Ge7Si (space group P-43m) by GGA-PBEsol (remark: without LO-TO splitting) -> top zone-centre optical mode 379 1/cm
Al3N4Y (space group R-3m) by GGA-PBEsol (remark: without LO-TO splitting) -> top zone-centre optical mode 742 1/cm
B1 PbS by r²SCAN (remark: without LO-TO splitting) -> top zone-centre optical mode 47 1/cm [lab value: highest zone-centre phonon 65 cm⁻¹ (at 300 K)]
Ge-II by PET-MAD-S 1.6 (machine-learned potential) (remark: without LO-TO splitting) -> top zone-centre optical mode 151 1/cm [lab value: Ge (Fd-3m): highest zone-centre phonon 301 cm⁻¹ (Raman spectroscopy)]
chalcopyrite As2MgSi (space group I-42d) by PET-OMat-S (machine-learned potential) (remark: without LO-TO splitting) -> top zone-centre optical mode 377 1/cm
AlB2 (space group P6/mmm) by MACE-MPA-0 (machine-learned potential) (remark: without LO-TO splitting) -> top zone-centre optical mode 638 1/cm [lab value: highest zone-centre phonon 980 cm⁻¹ (hexagonal AlB2-type, Raman scattering)]
Be2Cd2S3Te (space group P3m1) by MACE-MPA-0 (machine-learned potential) (remark: without LO-TO splitting) -> top zone-centre optical mode 582 1/cm
GeMg2Se6Ti (space group R3) by MACE-MPA-0 (machine-learned potential) (remark: without LO-TO splitting) -> top zone-centre optical mode 237 1/cm
GeLa2O7Si (space group Cm) by SevenNet-0+D3(BJ) (machine-learned potential) (remark: without LO-TO splitting) -> top zone-centre optical mode 939 1/cm
wurtzite CdSe (space group P63mc), +1% uniaxial strain along [0001] by GGA-PBEsol (remark: without LO-TO splitting) -> top zone-centre optical mode 182 1/cm
hexagonal NiS, +3.6% shear strain between [11-20] and [1-100] by CHGNet 0.3.0 (machine-learned potential) (remark: without LO-TO splitting) -> top zone-centre optical mode 187 1/cm [lab value: unstrained NiS (R3m): highest zone-centre phonon 370 cm⁻¹ (Raman)]
Mg2CrB6 (space group P6/mmm) by PET-OMat-S (machine-learned potential) (remark: without LO-TO splitting) -> top zone-centre optical mode 831 1/cm
CuIrSc2V2 (space group P4/mmm) by SevenNet-l3i5 (machine-learned potential) (remark: without LO-TO splitting) -> top zone-centre optical mode 271 1/cm
Ag5PdSn2 (space group Pmm2) by GGA-PBE (remark: without LO-TO splitting) -> top zone-centre optical mode 155 1/cm
BeO4Te (space group I-4), +3.6% shear strain between [100] and [001] by r²SCAN (remark: without LO-TO splitting) -> top zone-centre optical mode 846 1/cm
Rh3Si2 (space group P-3m1), +2% biaxial strain in the (0001) plane, other dimensions held by MACE-MPA-0 (machine-learned potential) (remark: without LO-TO splitting) -> top zone-centre optical mode 301 1/cm
MoCo2 (space group P63/mmc) by GGA-PBEsol (remark: without LO-TO splitting) -> top zone-centre optical mode 420 1/cm
AlCo7Mo3Nb2 (space group R3m) by SevenNet-l3i5 (machine-learned potential) (remark: without LO-TO splitting) -> top zone-centre optical mode 374 1/cm
2H-GeSi by r²SCAN (remark: without LO-TO splitting) -> top zone-centre optical mode 415 1/cm [lab value: Si0.5Ge0.5 (diamond-type random alloy, Fd-3m): highest zone-centre phonon 490 cm⁻¹ (film, 300 K, Raman scattering)]
TaTe2, isolated sheet by MACE-MPA-0 (machine-learned potential) (remark: without LO-TO splitting) -> top zone-centre optical mode 186 1/cm
Hf2Au (space group I4/mmm), +1.5% biaxial strain in the (001) plane, other dimensions held by PET-MAD-S 1.6 (machine-learned potential) (remark: without LO-TO splitting) -> top zone-centre optical mode 150 1/cm
Al4As2PSb (space group Pm), -1% biaxial strain in the (001) plane by PET-OMat-S (machine-learned potential) (remark: without LO-TO splitting) -> top zone-centre optical mode 394 1/cm
β-tin Si (space group I41/amd) by GGA-PBE (remark: without LO-TO splitting) -> top zone-centre optical mode 319 1/cm [lab value: Si (diamond cubic, Fd-3m): highest zone-centre phonon 520 cm⁻¹ (single crystal, micro-Raman)]
h-BN, +2% uniaxial strain along [1-100], other dimensions held by vdW-DF-cx (remark: without LO-TO splitting) -> top zone-centre optical mode 1332 1/cm [lab value: unstrained BN (hexagonal, AA' stacking, P63/mmc): highest zone-centre phonon 1367 cm⁻¹ (infrared spectroscopy)]
GaInP2 (space group P3m1) by PET-OMAD-S (machine-learned potential) (remark: without LO-TO splitting) -> top zone-centre optical mode 346 1/cm [lab value: GaInP2 (alloy, F-43m): highest zone-centre phonon 372 cm⁻¹ (infrared transmission)]
BaC2CdCl2N2S2 (space group Pm) by SevenNet-l3i5 (machine-learned potential) (remark: without LO-TO splitting) -> top zone-centre optical mode 2165 1/cm
AsIn2Sb (space group P-4m2) by GGA-PBE (remark: without LO-TO splitting) -> top zone-centre optical mode 184 1/cm
CdHg2S3 (space group C222) by MACE-MPA-0 (machine-learned potential) (remark: without LO-TO splitting) -> top zone-centre optical mode 253 1/cm
Bi2HgSi (space group P3m1) by MACE-MPA-0 (machine-learned potential) (remark: without LO-TO splitting) -> top zone-centre optical mode 256 1/cm
La2NP (space group R-3m), -1% biaxial strain in the (0001) plane by PET-OMAD-S (machine-learned potential) (remark: without LO-TO splitting) -> top zone-centre optical mode 400 1/cm
B3Ca3LiMgN6 (space group R-3m), +2.4% biaxial strain in the (0001) plane by GGA-PBEsol (remark: without LO-TO splitting) -> top zone-centre optical mode 1734 1/cm
alumotantite (AlO4Ta), -1.6% biaxial strain in the (010) plane by MACE-MPA-0 (machine-learned potential) (remark: without LO-TO splitting) -> top zone-centre optical mode 839 1/cm